{"formula": "CaNi2Ge2", "sg": "I4/mmm", "xc": "DFT (PBEsol)", "average DOS within approximately ±0.2 eV of the Fermi level [states/eV per atom]": 0.618, "intraband plasma frequency ω_p (isotropic average) [eV]": 5.317, "ħω_p,ab [eV]": 5.320, "ω_p ∥ c [eV]": 5.310, "orientation-averaged ρλ product [10⁻¹⁶ Ω m²]": 9.527, "basal-plane resistivity scaling figure of merit (ρ_0λ) [10⁻¹⁶ Ω m²]": 8.819}
{"formula": "Cs2PtF4Cl2", "sg": "I4/mmm", "case": "+2% uniaxial strain along [001]", "xc": "r2SCAN meta-GGA", "wavenumber of the lowest-lying optical phonon at the Brillouin zone centre (negative if imaginary) [cm^-1]": 32.04, "direction-averaged optical dielectric constant": 2.642, "directionally averaged long-wavelength refractive index": 1.625, "Δn (n_e − n_o)": 0.141}
{"formula": "SrCa2As2", "sg": "P-3m1", "xc": "DFT (PBEsol)", "wavenumber of the lowest-lying optical phonon at the Brillouin zone centre (negative if imaginary) [cm^-1]": 96.78, "direction-averaged optical dielectric constant": 7.484, "average lattice thermal conductivity at 300 K [W m⁻¹ K⁻¹]": 2.958, "phonon thermal conductivity perpendicular to the c-axis at 300 K [W m⁻¹ K⁻¹]": 2.803, "c-axis lattice thermal conductivity at 300 K [W m⁻¹ K⁻¹]": 3.267, "direction-averaged lattice contribution to the thermal conductivity at 300 K with every element isotopically pure [W m⁻¹ K⁻¹]": 2.968}
{"formula": "ScIn2AlN4", "sg": "Cmmm", "case": "-3% uniaxial strain along [001], other dimensions held", "xc": "DFT (PBEsol)", "E_strained − E_unstrained [meV atom⁻¹]": 13.14, "uniaxial stress σ (positive in tension) [GPa]": -12.77}
{"formula": "Ca2Zn3", "sg": "Immm", "xc": "r2SCAN+D4", "average DOS within approximately ±0.2 eV of the Fermi level [states/eV per atom]": 0.538}
{"formula": "WSnS2Te2", "sg": "C2", "xc": "PET-OMat-S (machine-learned potential)", "wavenumber of the lowest-lying optical phonon at the Brillouin zone centre (negative if imaginary) [cm^-1]": 22.54}
{"formula": "Ir6PbGe5", "sg": "R32", "xc": "DFT (PBEsol)", "ΔE_f [eV/atom]": -0.2}
{"formula": "MgGa2Se4", "sg": "P-42m", "xc": "HSE06 hybrid DFT", "calculated bandgap energy [eV]": 2.2, "experimental value": "MgGa2Se4 (defect chalcopyrite-like, tetragonal, I-4): band gap = 2.96 eV (powder, 300 K, UV-Vis-NIR diffuse reflectance)"}
{"formula": "TiMoPd", "sg": "P4/nmm", "xc": "optB88-vdW", "average DOS within approximately ±0.2 eV of the Fermi level [states/eV per atom]": 0.642}
{"formula": "HgAlTlSnBr4", "sg": "Cm", "xc": "SG4", "cell volume per atom [A^3/atom]": 30}
{"formula": "AuPd2In", "sg": "P4/mmm", "xc": "r2SCAN meta-GGA", "cell volume per atom [A^3/atom]": 17}
{"formula": "CsLiPbF6", "sg": "P312", "xc": "CAM-B3LYP", "calculated bandgap energy [eV]": 8.7}